{"formula": "La3Sn", "sg": "#221", "xc": "MACE-MPA-0 (machine-learned potential)", "V/N [Å3/atom]": 32.1, "measured": "volume 33.65 Å³/atom (diffraction)"}
{"formula": "HfWGeSiO8", "sg": "#2", "xc": "DFT (LDA)", "volumetric mass density [g/cm^3]": 8.194, "mean nearest-neighbour distance [angstrom]": 1.839, "unit-cell parameter a [angstrom]": 4.589, "b-axis lattice constant [angstrom]": 5.380, "unit cell dimension c [angstrom]": 5.386, "mean distance between the tungsten site and the 6 closest atoms [angstrom]": 1.990}
{"formula": "ordered Sn0.2Si0.8C", "sg": "#119", "xc": "DFT (r2SCAN)", "isotropic aggregate VS [km/s]": 6.268, "θD^el [K]": 915.1}
{"formula": "Ge2ZrSnO6", "sg": "#123", "xc": "SevenNet-l3i5 (machine-learned potential)", "V/N [Å3/atom]": 13.6}
{"formula": "ordered BaZr0.5Ti0.5O3", "sg": "#225", "xc": "MACE-MPA-0 (machine-learned potential)", "V/N [Å3/atom]": 14.2}
{"formula": "Ga4Al2P3As3", "sg": "#156", "case": "uniaxial [11-20] strain of +0.5%", "xc": "DFT (r2SCAN)", "average electron effective mass [m0]": 0.15}
{"formula": "ordered Ta0.5Nb0.5WS2Se2", "sg": "#187", "case": "(0001)-plane biaxial strain: -0.8%", "xc": "PBE+D3(BJ)", "unit-cell parameter a [angstrom]": 3.264, "unit cell dimension c [angstrom]": 24.68, "volumetric mass density [g/cm^3]": 7.916, "mean nearest-neighbour distance [angstrom]": 2.495, "d_min(Se–first shell) [angstrom]": 2.531, "d_max from Se to its first coordination shell [angstrom]": 2.532}
{"formula": "ordered MnP0.5As0.5", "sg": "#31", "case": "(001)-plane biaxial strain: -1.5%", "xc": "DFT (PBEsol)", "net spin moment [Bohr magnetons per atom]": 0.71}
{"formula": "tungsten disulfide (WS2)", "case": "two-dimensional crystal", "xc": "DFT (PBEsol)", "unit-cell parameter a [angstrom]": 3.146, "mean nearest-neighbour distance [angstrom]": 2.400, "thickness t measured between outermost atomic centres [angstrom]": 3.137}
{"formula": "baddeleyite titanium dioxide", "case": "(001)-plane biaxial strain: +1.6%", "xc": "DFT (PBE)", "calculated min. direct gap [eV]": 2.346, "measured": "unstrained TiO2 (anatase, I41/amd): smallest direct gap 3.5 eV"}
{"formula": "Ge2N2O", "sg": "#36", "xc": "DFT (PBEsol)", "remark": "without LO-TO splitting", "ω_max(Γ) [cm-1]": 882}
{"formula": "Ni2AlAsO6", "sg": "Cmcm", "xc": "PBE+U", "unit-cell parameter a [angstrom]": 8.001, "b-axis lattice constant [angstrom]": 12.26, "unit cell dimension c [angstrom]": 5.318}
{"formula": "Hf2ZrNb2N5", "sg": "#71", "case": "ε_biax = +2.25% in the (001) plane, all other strains zero", "xc": "DFT (PBEsol)", "calculated Eg [eV]": 0.00}
{"formula": "Fe7Co", "sg": "Im-3m", "xc": "DFT (PBEsol)", "density of states within about 0.2 eV of the Fermi energy [states/eV per atom]": 0.837, "spin polarization near the Fermi level [%]": 26.46, "largest on-site spin moment [Bohr magnetons]": 2.330}
{"formula": "Sn2SiS6", "case": "two-dimensional crystal", "xc": "hybrid DFT (HSE06)", "IP [eV]": 7.25}
{"formula": "KMgScN2", "sg": "#115", "xc": "AM05", "min. optical phonon freq. at Γ (imag. as negative) [cm-1]": 55.04}
{"formula": "antiperovskite Fe3GaC", "case": "ferromagnetic order", "xc": "DFT (PBE)", "unit-cell parameter a [angstrom]": 3.769, "volumetric mass density [g/cm^3]": 7.729, "mean nearest-neighbour distance [angstrom]": 2.041}
{"formula": "Cu2ZnO4", "sg": "#141", "xc": "DFT (PBEsol)", "V/N [Å3/atom]": 10.9}
{"formula": "B1 zinc oxide", "xc": "DFT (PBEsol)", "remark": "doubtful: it includes the strain energy of another functional's geometry", "energy relative to zinc blende [meV atom⁻¹]": 103.8}
{"formula": "VTeSe", "sg": "#156", "case": "keeping the NiTeSe lattice", "xc": "DFT (LDA)", "net spin moment [Bohr magnetons per atom]": 0.41}
{"formula": "AgNiFeF6", "sg": "#102", "xc": "PBE+U", "V/N [Å3/atom]": 13.4}
{"formula": "magnesium oxide (MgO)", "sg": "#136", "case": "+2% strain along the [001] axis, no transverse cell relaxation", "xc": "GW (G0W0@PBEsol)", "calculated Eg [eV]": 5.50, "measured": "unstrained MgO (rock salt, Fm-3m): band gap 7.7 eV"}
{"formula": "CdGe2I6", "sg": "#164", "xc": "rev-vdW-DF2", "unit-cell parameter a [angstrom]": 4.244, "unit cell dimension c [angstrom]": 20.72, "volumetric mass density [g/cm^3]": 5.236, "mean nearest-neighbour distance [angstrom]": 3.016, "d_min(Cd–first shell) [angstrom]": 3.008, "d_max from Cd to its first coordination shell [angstrom]": 3.008}
{"formula": "Cd2Sc2AlGaO8", "sg": "Pm", "xc": "MACE-MPA-0 (machine-learned potential)", "min. optical phonon freq. at Γ (imag. as negative) [cm-1]": 65.48}